Computed values

[r²SCAN+rVV10] Ba4Bi2N [I4/mmm, #139]: mean atomic volume = 37.3 Å^3/atom
[r²SCAN0] As3Ba4O12Rb [P63, #173]: mean atomic volume = 19.0 Å^3/atom
[DFT (r2SCAN)] BiLi2O6Sb [R3, #146]: mean atomic volume = 11.9 Å^3/atom
[DFT (r2SCAN)] Al15BN16 [P3m1, #156]: mean atomic volume = 10.1 Å^3/atom
[DFT (r2SCAN)] B2CMg [Cmmm, #65]: mean atomic volume = 9.4 Å^3/atom
[DFT (r2SCAN)] Y4Cu2Cd3 [P2/m]: mean atomic volume = 23.3 Å^3/atom
[r²SCAN+rVV10] HfIn2N4Zn [Pmn21, #31]: mean atomic volume = 14.4 Å^3/atom
[DFT (r2SCAN)] Ge2Li2ScY [P-4m2, #115]: mean atomic volume = 18.9 Å^3/atom
[DFT (r2SCAN)] Br3Lu [R-3c, #167]: mean atomic volume = 31.9 Å^3/atom
[DFT (r2SCAN)] TiC2 [C2/c]: mean atomic volume = 10.0 Å^3/atom
[hybrid DFT (HSE06)] β-cristobalite O2Si [I-42d, #122]: mean atomic volume = 15.4 Å^3/atom [experiment: O2Si (P3221): volume 12.56 Å³/atom (diffraction)]
[r²SCAN+rVV10] Sn5S6 [C2/m]: mean atomic volume = 24.3 Å^3/atom
[r²SCAN+rVV10] wurtzite HgTe [P63mc]: mean atomic volume = 34.8 Å^3/atom [experiment: HgTe (F-43m): volume 33.85 Å³/atom (diffraction)]
[vdW-DF-cx] WMoS4 [P-6m2]: mean atomic volume = 17.7 Å^3/atom
[DFT (PBEsol)] CMgN2V2 [P63/mmc, #194]: mean atomic volume = 9.0 Å^3/atom
[DFT (r2SCAN)] Mo3N4Ta3 [Amm2, #38]: mean atomic volume = 11.6 Å^3/atom
[DFT (r2SCAN)] Be7C2N2 [P-4m2]: mean atomic volume = 6.8 Å^3/atom
[DFT (r2SCAN)] MgZn2-type DyMg2: mean atomic volume = 25.8 Å^3/atom [experiment: volume 25.53 Å³/atom (diffraction)]
[DFT (r2SCAN)] VW7 [Im-3m, #229]: mean atomic volume = 15.6 Å^3/atom
[DFT (r2SCAN)] Cs2HfO3 [Cmcm, #63]: mean atomic volume = 21.5 Å^3/atom
[rev-vdW-DF2] Cl2F3LiMoO [C2/m, #12]: mean atomic volume = 19.6 Å^3/atom
[r²SCAN+D4] O4SiTe [P21/m, #11]: mean atomic volume = 13.5 Å^3/atom
[DFT (r2SCAN)] Zr6N5 [I4/mmm]: mean atomic volume = 13.2 Å^3/atom
[r²SCAN+U] CrO3Ti [Cc, #9]: mean atomic volume = 10.2 Å^3/atom